PET-OMat-S+D3(BJ) (machine-learned potential) predicts that MoWS₂Se₂ in No. 187 (uniaxially strained by +1% along [1-100]) (remark: without LO-TO splitting) has a highest phonon wavenumber at q = 0 (without LO–TO splitting) of 419 cm⁻¹.

In experiments on BiTe (P-3m1), the highest zone-centre phonon is 128 cm⁻¹ (film, Raman at room temperature). SCAN gives BiTe in No. 225 (remark: without LO-TO splitting) a highest phonon wavenumber at q = 0 (without LO–TO splitting) of 104 cm⁻¹.